Simulation summary

formula & space group & case & theory & remark & result & measured \\
\hline
Nb2GeC MAX phase & P63/mmc & - & HSE03 & - & theoretical band gap 0.00 eV & band gap 0 eV (a metal, no gap) \\
Ag1 Pd5 & P4/mmm & - & LDA & - & cell volume per atom 14.4 Å3/atom & - \\
Ba3NiO4 & R-3c & - & PBEsol & without LO-TO splitting & maximum zone-center phonon frequency (no LO-TO splitting) 602 1/cm & - \\
TiVB4 & P6/mmm & 1 + 1 superlattice & PBEsol & doubtful: two programs disagree under PBEsol & ρ(300 K) 7.4 μΩ-cm & - \\
Mg2IrCu3 & R-3m & - & SevenNet-0 (machine-learned potential) & - & minimum optical phonon frequency ω_min at the Γ point (imaginary modes negative) 70.83 1/cm & - \\
HgCdC4N4S4 & I-4 & +3% uniaxial strain along [100] & PBEsol & - & strain energy E_s 0.973 meV per atom; uniaxial tensile stress (negative in compression) 0.496 GPa & - \\
CuAgS & C2/m & - & rVV10 & doubtful & unit-cell parameter a 8.886 Å; cell parameter along the b axis 3.833 Å; c-axis lattice parameter 6.427 Å; mean Cu–neighbor distance (6 nearest neighbors) 2.559 Å & - \\
Br6 Rb2 S1 & Fm3̄m & - & PBEsol+D3 & - & cell volume per atom 28.9 Å3/atom & - \\
Hf1 S6 Se4 Sn4 & P3m1 & (0001) in-plane biaxial strain of -0.75% & r2SCAN+D3(BJ)-ATM & - & cell volume per atom 24.1 Å3/atom & - \\
Ge1 Si3 W1 Zr1 & P4mm & with the lattice vectors of TaWGeSi₃ & PBEsol & - & ρ_0λ along c 20.46 10⁻¹⁶ Ω m² & - \\
Rh1 V1 & Pm3̄m & - & LDA & - & formation energy -0.13 eV per atom & - \\
Pb1 Sr2 & Fm3̄m & - & PBEsol & without LO-TO splitting & maximum zone-center phonon frequency (no LO-TO splitting) 109 1/cm & - \\
Br2 Cl1 H1 K4 & P2/m & (001) in-plane biaxial strain of +1.5% & r2SCAN & - & ε(0) 6.6 & - \\
Cd1 Fr2 H4 & I4/mmm & - & SOGGA & - & C33 29.06 GPa; C44 6.83 GPa; Poisson's ratio (Voigt–Reuss–Hill average) 0.231; polycrystalline longitudinal sound velocity 2.207 km s⁻¹; transverse elastic wave velocity in the polycrystal 1.305 km s⁻¹; Debye temperature (elastic) 159.0 K & - \\
Co2 Ga1 Hf1 & P4/mmm & (001) in-plane biaxial strain of -1.5% & PBEsol & - & cell volume per atom 13.1 Å3/atom & - \\
Ag1 Ni1 Pt1 Ta1 & I4̄m2 & - & LDA & doubtful: it includes the strain energy of another functional's geometry & formation energy -0.18 eV per atom & - \\
KRbH2F4 & I422 & at 8 GPa & PBEsol & - & ε(0) 4.8 & - \\
Al2 Se1 Si1 & I4̄2d & - & r2SCAN & - & CBM effective mass 0.36 m₀ & - \\
Cd1 Hg1 S6 Zn4 & P3m1 & - & HSE06 & - & formation energy -0.79 eV per atom & - \\
BaCdF4 & Cmc21 & - & vdW-DF-C09 & - & CBM effective mass 0.55 m₀ & - \\
BiGaWO6 & P312 & - & r2SCAN & - & directionally averaged hole effective mass (harmonic mean) 0.567 m₀ & - \\
Au1 Cd2 Zn3 & R3̄m & - & PBEsol & - & electronic DOS in a window of about ±0.2 eV centered on the Fermi energy 0.247 states/eV per atom; Drude plasma energy ħω_p averaged over directions 6.780 eV; in-plane Drude plasma frequency 7.201 eV; c-axis unscreened plasma energy 5.848 eV; direction-averaged ρλ 13.23 10⁻¹⁶ Ω m²; product of resistivity and electron mean free path in the ab plane 12.02 10⁻¹⁶ Ω m² & - \\
wolframite-type nickel tungsten oxide & - & (100) in-plane biaxial strain of -1.5% & vdW-DF2 & not the ground state & cell volume per atom 11.3 Å3/atom & unstrained NiWO4 (P2/c): volume 10.65 Å³/atom (diffraction) \\
silver sesquioxide & Fdd2 & uniaxial [001] strain of -1.5% & PBEsol & - & strain energy E_s 0.313 meV per atom; uniaxial tensile stress (negative in compression) -0.543 GPa & - \\